Calculated properties

orthorhombic KCuS [Pnma], lead at the copper position, substituted fraction x = 1/8 / r²SCAN+rVV10 (remark: doubtful: it includes the strain energy of another functional's geometry) / ΔE_sub: 1.0 eV
hexagonal Zr2Co3Al [P63/mmc] / DFT (r2SCAN) / cell volume per atom: 14 A^3/atom
(100) orthorhombic Ba6Au2Al surface [Fmmm], thickness t = 11.4 Å / hybrid DFT (HSE06) / near-Fermi-level density of states (DOS, window half-width ≈ 0.2 eV): 0.792 states/eV per atom
Ru5Si [P2/m] / DFT (r2SCAN) / near-Fermi-level density of states (DOS, window half-width ≈ 0.4 eV): 1.007 states/eV per atom
orthorhombic In2Al3P4As [Imm2] / PET-OMAD-S (machine-learned potential) / cell volume per atom: 23 A^3/atom
(100) monoclinic CoVS3 surface [P21/m], thickness t = 17.5 Å / DFT (r2SCAN) / E_vac − EF: 5.8 eV
(100) monoclinic Ag7Cu2 surface [C2/m], thickness t = 8.6 Å / DFT (r2SCAN) / average nearest-neighbour interatomic distance: 2.698 angstrom / slab thickness between the outermost nuclei: 7.278 angstrom / shortest interatomic distance: 2.472 angstrom
SeS [P212121], N substituting for S (site 2 of 2), 1 in 16 / HSE06+D3(BJ) / theoretical largest energy gap near the Fermi level: 1.302 eV / theoretical energy gap between occupied and unoccupied states: 1.302 eV / net magnetic moment of the simulation cell (spin only): 1 μB / maximum spin magnetic moment on a single atom: 0.342 μB
tetragonal La2Y2Ge2O [I4/mmm], nitrogen at the oxygen position, substituted fraction x = 1/5 / hybrid DFT (HSE06) / ΔE_sub: 2.4 eV
monoclinic Ca3NiCu [P21/m] / MS-PBEl / near-Fermi-level density of states (DOS, window half-width ≈ 0.4 eV): 0.538 states/eV per atom
YbHgSn [P63mc], (11-20) surface, 7.2 Å film / HSEsol (remark: doubtful) / theoretical smallest direct gap: 0.293 eV
La2Ir3Ga [R-3m], Ni substituting for Ir, 1 in 12 / hybrid DFT (HSE06) / ΔE_sub: 0.8 eV
(100) dittmarite-type KH2NiPO5 surface, thickness t = 5.5 Å / HISS / maximum spin magnetic moment on a single atom: 1.733 μB
cubic AuCu4Sn [F-43m], gallium at the tin position, substituted fraction x = 1/4 / hybrid DFT (HSE06) (remark: doubtful) / ΔE_sub: 0.1 eV
Bi2Te3, isolated sheet / hybrid DFT (HSE06) / EA: 4.0 eV
(11-20) rhombohedral FrRhF6 surface [R-3], thickness t = 4.0 Å / DFT (r2SCAN) / ionization energy: 7.6 eV
orthorhombic Sr3Rh8B6 [Fmmm], neutral vacancy on the rhodium sublattice (site 2 of 3), calculated in a cell of 34 atoms / DFT (r2SCAN) / average outward displacement of the defect's nearest neighbors: 0.096 angstrom / maximum host-atom displacement: 0.266 angstrom
(100) monoclinic Ag2InGaSe2Te2 surface [C2], thickness t = 15.6 Å / hybrid DFT (HSE06) / average nearest-neighbour interatomic distance: 2.551 angstrom / slab thickness between the outermost nuclei: 16.66 angstrom / shortest interatomic distance: 2.416 angstrom
Fe4PtNi3 [P4/mmm] / DFT (r2SCAN) / unit-cell edge length a: 3.631 angstrom / unit-cell edge length c: 7.221 angstrom
Ca4MgTeS4 [Immm] / DFT-PBEsol / bulk modulus B0: 57 GPa
delafossite PdCoO2 [R-3m] / DFT (LDA) / near-Fermi-level density of states (DOS, window half-width ≈ 0.4 eV): 0.375 states/eV per atom
galena (PbS) [Fm-3m], nickel at the lead position, substituted fraction x = 1/16 / vdW-DF2 / ΔE_sub: 1.7 eV
monoclinic Ti3VSi8 [C2], aluminum at the silicon position (site 5 of 6), substituted fraction x = 1/24 / BEEF-vdW (remark: doubtful: it includes the strain energy of another functional's geometry) / ΔE_sub: 0.0 eV
monoclinic ordered TlBr0.8I0.2 [C2/m] / MACE-MPA-0 (machine-learned potential) / cell volume per atom: 40 A^3/atom
WMoVSe6, neutral Se vacancy (next to 1 V and 2 W) in a sheet, 27-atom cell / hybrid DFT (HSE06) (remark: doubtful) / EA: 4.8 eV
cubic PdAl2 [Fm-3m], tungsten at the palladium position, substituted fraction x = 1/16 / DFT (LDA) (remark: doubtful) / near-Fermi-level density of states (DOS, window half-width ≈ 0.4 eV): 0.380 states/eV per atom
orthorhombic Ti2CrCN2 [Immm], neutral nitrogen self-interstitial, 30-atom supercell, referenced to the pure elements / DFT-PBEsol / defect formation energy: 3.2 eV
L12 Fe3Ga [Pm-3m] / DFT (r2SCAN) / unit-cell edge length a: 3.641 angstrom / calculated density: 8.161 g cm⁻³ / average nearest-neighbour interatomic distance: 2.575 angstrom / shortest interatomic distance: 2.575 angstrom [experimental value: a = 3.701 Å (diffraction)]
(11-20) rhombohedral Cs3GaF6 surface [R-3], thickness t = 6.7 Å / HISS+SOC / theoretical smallest direct gap: 7.652 eV
TiMo2Se2Te4 [P3m1], Bi substituting for Te (site 2 of 4), 1 in 16 / DFT (r2SCAN) (remark: doubtful: the moment doesn't fit the electron count, so bands are partly filled on this k-mesh) / net magnetic moment of the simulation cell (spin only): 1.125 μB / maximum spin magnetic moment on a single atom: 0.173 μB
hexagonal Sc3Cu4Si2 [P-62m] / MACE-MPA-0 (machine-learned potential) (remark: without LO-TO splitting) / top zone-centre optical mode: 287 cm⁻¹
(11-20) rhombohedral RhCo5Ni surface [R3m], thickness t = 3.8 Å / DFT-PBEsol / near-Fermi-level density of states (DOS, window half-width ≈ 0.2 eV): 1.502 states/eV per atom / spin polarization P close to the Fermi level: -62.44 % / maximum spin magnetic moment on a single atom: 1.999 μB